Computed values

We ran PBEsol on Ruddlesden-Popper barium orthostannate (under biaxial strain of -1.6% in the (001) plane) and found that its strain energy per atom is 5.411 meV atom⁻¹ and its average in-plane stress (tensile positive) is -3.465 GPa. We ran PET-OMat-S (machine-learned potential) on CaVO$_{3}$ (space group Cmcm) and found that its minimum optical phonon frequency ω$_{min}$ at the Γ point (imaginary modes negative) is 67.84 1/cm. We ran EAM (force field) on Mo$_{4}$CuAl$_{3}$ (space group P3m1) and found that its minimum optical phonon frequency ω$_{min}$ at the Γ point (imaginary modes negative) is 25.65 1/cm. When chalcopyrite AgAlSe2 (space group I-42d) (+1% uniaxial strain along [100]) is calculated with PBEsol, the calculated smallest direct gap is 1.069 eV. Measurements on unstrained AgAlSe2 (I-42d) find a band gap of 2.55 eV. When TaPt$_{5}$ (space group C2/m) (under biaxial strain of +3% in the (001) plane) is calculated with r²SCAN, the lattice parameter a is 9.258 angstrom, the lattice constant b is 4.015 angstrom, the unit-cell parameter c is 5.519 angstrom, the crystallographic density D$_{x}$ is 20.09 g/cc, the mean nearest-neighbour (NN) spacing is 2.738 angstrom and the shortest bond length from Pt to its first coordination sphere is 2.730 angstrom. We ran r²SCAN+D4 on Cd$_{3}$Al$_{2}$Se$_{6}$ (space group R3) and found that its direction-averaged optical dielectric constant is 5.612 and its n$_{∞}$ (orientational average) is 2.369. When Mg$_{3}$Se$_{2}$Te (space group Imm2) is calculated with PBEsol, the transverse elastic wave velocity in the polycrystal is 1.986 km/s and the Debye temperature from elastic constants is 218.1 K. We ran r²SCAN on Zr$_{3}$In$_{2}$Al (space group P4/mmm) and found that its lattice parameter a is 3.113 angstrom, its unit-cell parameter c is 13.03 angstrom, its crystallographic density D$_{x}$ is 6.974 g/cc and its mean nearest-neighbour (NN) spacing is 3.041 angstrom. When β-aluminium titanate (space group Cmcm) is calculated with r²SCAN+D3(BJ) (remark: without LO-TO splitting), the highest Γ-point phonon frequency is 904 1/cm. When KLi2BN2 (space group I4/mmm) is calculated with PET-OMAD-S+D3(BJ) (machine-learned potential) (remark: without LO-TO splitting), the highest Γ-point phonon frequency is 1688 1/cm. We ran HSE06 on PtPd2In (space group P4/mmm) and found that its elastic stiffness constant C$_{13}$ is 152.8 GPa, its elastic stiffness constant C$_{33}$ is 214.9 GPa, its elastic stiffness constant C$_{44}$ is 80.26 GPa, its ν$_{H}$ is 0.365, its polycrystalline longitudinal sound velocity is 4.232 km/s and its transverse elastic wave velocity in the polycrystal is 1.951 km/s. When Ir$_{2}$RhPt (space group I-4m2) is calculated with LDA, the calculated E$_{gap}$ is 0.00 eV. We ran r²SCAN on Cu$_{2}$TlAlS$_{4}$ (space group I-4) and found that its crystallographic density D$_{x}$ is 4.994 g/cc, its mean nearest-neighbour (NN) spacing is 2.322 angstrom, its lattice parameter a is 5.451 angstrom, its unit-cell parameter c is 10.89 angstrom and its average distance from S to its 4 nearest neighbors is 2.366 angstrom. When Rb2LiAlCl6 (space group Fm-3m) is calculated with G0W0+BSE, the lowest direct exciton binding energy is 0.915 eV and the index of refraction at 589 nm (excitons included) is 1.733. We ran PBEsol on Cu$_{6}$SnWSe$_{4}$S$_{4}$ (space group Imm2) and found that its cell volume per atom is 20.5 Å³ per atom. When Sr6AgN (space group C2/m) is calculated with r²SCAN+D3(BJ), the cell volume per atom is 39.2 Å³ per atom. We ran PET-OMat-S (machine-learned potential) on Ba3SrBr4I4 (space group I4mm) and found that its cell volume per atom is 39.1 Å³ per atom. When CaZnGa$_{2}$Al (space group I-4m2) is calculated with PBEsol, the minimum optical phonon frequency ω$_{min}$ at the Γ point (imaginary modes negative) is 84.72 1/cm. We ran PBEsol on MgAlB4 (space group P6/mmm) (2 + 2 superlattice) and found that its cell volume per atom is 8.9 Å³ per atom. We ran r²SCAN-L on Ti$_{4}$Fe (space group I4/m) (6 GPa) and found that its electronic density of states near the Fermi level (within about 0.2 eV) is 1.243 states/eV per atom. We ran PBEsol on Rb$_{2}$ZnGeSe$_{4}$ (space group I-42m) and found that its minimum optical phonon frequency ω$_{min}$ at the Γ point (imaginary modes negative) is 53.17 1/cm, its direction-averaged optical dielectric constant is 5.717, its n$_{∞}$ (orientational average) is 2.391 and its extraordinary minus ordinary refractive index is 0.334. When Ba$_{3}$NbSn$_{2}$O$_{9}$ (space group P-3m1) is calculated with MACE-MPA-0 (machine-learned potential), the enthalpy of formation is -2.54 eV per atom. When La$_{3}$YLu$_{2}$Se$_{3}$S$_{3}$ (space group Cm) is calculated with PBEsol, the calculated E$_{gap}$ is 0.00 eV. When Cs2PbBr4 (space group C2/m) (+2% biaxial strain in the (010) plane) is calculated with HSE06, the calculated smallest direct gap is 3.983 eV.